## wurtzite CdSe (P63mc)
r²SCAN results
remark: without LO-TO splitting
highest-frequency Γ mode without LO–TO splitting: 184 cm^-1

## RhAg (Pm-3m)
r²SCAN results
V/N: 15.7 Å3/atom

## Hf2AlN MAX phase
PBEsol results
remark: without LO-TO splitting
highest-frequency Γ mode without LO–TO splitting: 548 cm^-1

## Hf2CuGe (P4/mmm)
HSE06 results
K0: 130 GPa

## ordered PtI0.5Br1.5 (P1)
r²SCAN results
static dielectric constant ε0: 6.7

## Ag4CuAu3Bi4 (I-42m)
MACE-MPA-0 (machine-learned potential) results
Hill shear modulus: 10.66 GPa
aggregate Young's modulus Y (VRH): 30.16 GPa
elastic stiffness constant C11: 72.03 GPa
elastic stiffness constant C12: 41.14 GPa
elastic stiffness constant C13: 58.23 GPa
elastic stiffness constant C33: 96.06 GPa

## CsLi2BiBr6 (R-3)
r²SCAN results
calculated bandgap: 3.79 eV

## 2H-TaS2 (P63/mmc), -3% biaxial strain in the (0001) plane
HSEsol results
calculated bandgap: 0.00 eV

## h-BN (P63/mmc), uniaxial [1-100] strain of -0.75%
GFN1-xTB (tight binding) results
remark: without LO-TO splitting
highest-frequency Γ mode without LO–TO splitting: 1276 cm^-1
lab value: unstrained BN (hexagonal, AA' stacking, P63/mmc): highest zone-centre phonon = 1366 cm⁻¹ (Raman spectroscopy)

## ScLaCuGa (F-43m)
MS2 results
V/N: 21.7 Å3/atom

## Sc3Ir2In (P4/mmm)
vdW-DF3-opt1 results
V/N: 18.2 Å3/atom

## ScZrRh6 (P4/mmm)
PBEsol results
elastic stiffness constant C33: 317.6 GPa
elastic stiffness constant C44: 149.9 GPa
ν (Hill average): 0.289
polycrystalline longitudinal sound velocity: 5.915 km s⁻¹
polycrystalline transverse sound velocity: 3.223 km s⁻¹
θD from elastic constants: 436.9 K

## RbLiZnO2 (P3m1)
LDA results
hole effective mass mh* harmonically averaged over directions: 1.167 m_e

## CuSn2 (Fm-3m), cell parameters taken from IrSn2
SevenNet-0 (machine-learned potential) results
remark: without LO-TO splitting
highest-frequency Γ mode without LO–TO splitting: 126 cm^-1

## LiSrZnF6 (P312), (0001)-plane biaxial strain: +1.5%, cell clamped out of plane
r²SCAN results
D(E) averaged from about 0.2 eV below to about 0.2 eV above EF: 1.059 states/eV per atom
strain energy: 2.458 meV/atom
average in-plane normal stress (+ tensile, − compressive): 1.843 GPa

## SrTa2O6 (C2/m)
HISS results
calculated bandgap: 6.62 eV
lab value: SrTa2O6 (Pnma): band gap = 4.4 eV (powder, diffuse-reflection absorption spectroscopy)

## Ir5Cu (P4/mmm)
PBEsol results
K0: 329 GPa

## Ru2Al3 (I4/mmm), [100], [001] shear strain component = +2.25%
PBEsol results
remark: without LO-TO splitting
highest-frequency Γ mode without LO–TO splitting: 411 cm^-1

## TaGaSeCl4 (C2)
HSE06 results
calculated Eg (direct): 2.689 eV

## CsCdTlCl6 (P312)
r²SCAN results
static dielectric constant ε0: 6.8

## Ta2WVS8 (Pmm2)
rVV10 results
K0: 54 GPa

## VH (Cccm)
PBEsol results
D(E) averaged from about 0.2 eV below to about 0.2 eV above EF: 0.339 states/eV per atom
average electron speed at the Fermi level: 4.204 10⁵ m/s
Hill shear modulus: 68.11 GPa
aggregate Young's modulus Y (VRH): 183.3 GPa
ν (Hill average): 0.346
polycrystalline longitudinal sound velocity: 7.189 km s⁻¹

## TaMoW6 (Cmmm)
PBEsol+DMFT results
largest screened d-shell local moment in the paramagnetic phase: 0.076 μB
maximum instantaneous local moment of a d shell: 1.718 μB
quasiparticle mass enhancement 1/Z: 1.010

## SiC (P42/mnm), -2% uniaxial strain along [100]
vdW-DF3-opt1 results
V/N: 10.7 Å3/atom
lab value: unstrained SiC (27-layer polytype, R3m): volume = 10.34 Å³/atom (diffraction)

## MoIr3 (P63/mmc)
OFR2 results
remark: doubtful
D(E) averaged from about 0.2 eV below to about 0.2 eV above EF: 0.686 states/eV per atom

## LaCoIrGe2 (I-4m2)
PBEsol+DMFT results
largest screened d-shell local moment in the paramagnetic phase: 0.232 μB
maximum instantaneous local moment of a d shell: 1.436 μB
quasiparticle mass enhancement 1/Z: 1.219

## YNi3Cu2 (P6/mmm), under biaxial strain of -0.75% in the (0001) plane
MACE-MPA-0 (machine-learned potential) results
remark: without LO-TO splitting
highest-frequency Γ mode without LO–TO splitting: 277 cm^-1

## Mn5Ga (Cmmm)
PET-OMat-S (machine-learned potential) results
Hill shear modulus: 66.37 GPa
aggregate Young's modulus Y (VRH): 157.0 GPa
ν (Hill average): 0.183
polycrystalline longitudinal sound velocity: 4.607 km s⁻¹
polycrystalline transverse sound velocity: 2.870 km s⁻¹
θD from elastic constants: 413.2 K

## PbZn3Se2Te2 (Amm2)
BLYP results
calculated bandgap: 0.81 eV

## Ga2InNSb2 (Cm)
r2SCAN+SOC results
calculated bandgap: 0.00 eV

## YZnSn2 (P4/nmm), under biaxial strain of +0.5% in the (001) plane
MACE-MPA-0 (machine-learned potential) results
remark: without LO-TO splitting
highest-frequency Γ mode without LO–TO splitting: 166 cm^-1

## CoIrSi4 (R-3m)
r²SCAN results
formation energy: -0.45 eV atom⁻¹